Simulation summary

- Rb2LiTbCl6 (I4/m): r²SCAN cell volume per atom 27.7 Å³/atom
- Ti2S (Pnnm, #58): r²SCAN bulk modulus B_0 157 GPa
- yttrium indium oxide (YInO3) (R-3, #148), temperature: 300, mass of: Y, mass: 45.0: Boltzmann equation in the hybrid HSE06, with Y's mass set to 45 relative coherence contribution to the lattice thermal conductivity at 300 K (BTE, HSE06, mass of one element modified) 3.75 %, proportion of heat-carrying phonon scattering due to 4-phonon interactions at 300 K (Peierls-Boltzmann equation, HSE06 hybrid functional, one element assigned a different mass) 3.2 %, κ_L-weighted median phonon MFP at 300 K (HSE06 BTE, one element's atomic mass modified) 74.6 nm, a-axis lattice thermal conductivity at 300 K (BTE, HSE06, atomic mass of one element modified) 10.20 W/(m·K), b-axis lattice thermal conductivity κ_lat at 300 K with mass substitution on one element (HSE06, phonon BTE) 10.20 W/(m·K), HSE06 phonon thermal conductivity in the c direction at 300 K from the Boltzmann transport equation with the mass of one atomic species changed 9.37 W/(m·K)
- FePd8 (I4/mmm, #139): r²SCAN cell volume per atom 14.7 Å³/atom
- L12 FePd3: r²SCAN E_form -0.15 eV per atom [lab value: formation enthalpy -63.99 kJ/mol (high-temperature direct synthesis calorimetry)]
- PbZrO4 (Cmmm): the Bethe-Salpeter equation (on r2SCAN's bands) BSE binding energy of the lowest singlet exciton 0.149 eV, energy of the first non-dark singlet exciton relative to the lowest singlet 149 meV
- CaZnSn2As4 (I-4, #82): r2SCAN+rVV10 lattice contribution to the thermal conductivity along a at 300 K (Boltzmann transport, r2SCAN functional) 1.67 W/(m·K), phonon thermal conductivity along b at 300 K from r²SCAN Boltzmann transport calculations 1.67 W/(m·K), lattice thermal conductivity κ_L in the c direction at 300 K from the phonon BTE with the r2SCAN functional 1.45 W/(m·K), Λ_50 at 300 K (phonon BTE, r2SCAN) 7.0 nm, isotropic average of the lattice thermal conductivity tensor at 300 K without isotopic disorder (phonon Boltzmann equation, r2SCAN meta-GGA) 1.60 W/(m·K), 4ph scattering rate Γ_4ph normalised by the total rate for heat-carrying modes at 300 K (BTE with r2SCAN force constants) 13.2 %
- B2 cobalt aluminide (Pm-3m, #221): r2SCAN, from the optical spectrum plasma frequency ω_p of the free electrons 4.22 eV
- Th4Co3Sb8 (P-4m2, #115): r2SCAN+rVV10, with independent particles optical constant k of the film at 193 nm 2.20, n (film, λ = 193 nm) 1.55
- tetragonal pentatantalum trisilicide: Eliashberg theory (on r2SCAN's linear response, with PBEsol's spin-orbit correction) Sommerfeld constant from r2SCAN with any spin-orbit coupling correction included 8.10 mJ/(mol K²), T_c (anisotropic Eliashberg, r2SCAN, any SOC correction included) 0.0 K, EPC constant λ 0.34, isotropic Migdal–Eliashberg critical temperature 0.0 K, λ × mean-squared phonon energy from r2SCAN (SOC correction included, if any) 151 meV², ω_log (r2SCAN, with any SOC correction) 16.8 meV
- Ni2Mn3O8 (Pmn2_1, #31): r2SCAN+U (remark: without LO-TO splitting) maximum zone-center phonon frequency (no LO-TO splitting) 741 cm-1
- ramsdellite titania: r2SCAN+rVV10 cell volume per atom 11.1 Å³/atom [lab value: volume 11.43 Å³/atom (diffraction)]
- Na2ZnSnO4 (Pc, #7): r²SCAN shear modulus 23 GPa, Young modulus 63 GPa
- La3AsO7 (Cmcm, #63): HSE calculated electronic band gap 4.16 eV
- Y3Mg2Cu3 (Cmcm, #63): r²SCAN cell volume per atom 21.7 Å³/atom
- Hf2Zr2N3 (C2/m): r²SCAN cell volume per atom 13.5 Å³/atom